Simulation summary

Q: What does HSE06 give for orthorhombic LaYZnAl (Imm2)?
A: The volume is 25.5 Å³/atom.

Q: What does r2SCAN give for rhombohedral In3BSbAs3 (R3m)?
A: The volume is 26.0 Å³/atom.

Task: estimate the LC-ωPBE result for Ca2GeTe2F2 (P-4m2).
Answer: volume 23.4 Å³/atom

Q: What does PBEsol give for MgTe (Fm-3m) (+4.5% biaxial strain in the (111) plane)?
A: The volume is 27.3 Å³/atom.
Experiment gives unstrained MgTe (P63mc) a volume of 32.42 Å³/atom (diffraction).

Task: estimate the PBEsol result for cubic Laves phase ScNi2.
Answer: volume 13.2 Å³/atom
Experimentally, ScNi2 (Fd-3m) has a volume of 13.84 Å³/atom (diffraction).

Task: estimate the vdW-DF-cx result for trigonal potassium silicide (P3m1).
Answer: volume 33.3 Å³/atom
As measured, KSi (P-43n) has a volume of 31.40 Å³/atom (293 K, diffraction).

Q: What does PET-MAD-S 1.6+D3(BJ) (machine-learned potential) give for t-selenium?
A: The volume is 27.6 Å³/atom.
As measured, it has a volume of 26.10 Å³/atom (diffraction).

Q: What does PBEsol give for tetragonal Au2InZn3 (P-4m2)?
A: The volume is 19.2 Å³/atom.

Task: estimate the MACE-MPA-0+D3(BJ) (machine-learned potential) result for rhombohedral CsCu2BiCl6 (R-3).
Answer: volume 32.6 Å³/atom

Task: estimate the PBEsol result for rhombohedral Mn2BiS (R-3m).
Answer: volume 17.4 Å³/atom

Q: What does r2SCAN give for trigonal Na2CdSTe (P3m1)?
A: The volume is 26.4 Å³/atom.

Q: What does revPBE0 give for PbSbNO2 (Ima2)?
A: The volume is 13.5 Å³/atom.

Q: What does SevenNet-0 (machine-learned potential) give for tetragonal YCoSi (P4/nmm)?
A: The volume is 17.8 Å³/atom.

Task: estimate the optB88-vdW result for trigonal InAuNiSn (P3m1) (biaxially strained by +1.5% in the (11-20) plane).
Answer: volume 20.4 Å³/atom

Q: What does r2SCAN+D3(BJ)-ATM give for Be3CdZn2Se6 (P3m1)?
A: The volume is 20.6 Å³/atom.

Task: estimate the HISS result for tetragonal Zr3Pd4Bi4 (I-42m).
Answer: volume 23.8 Å³/atom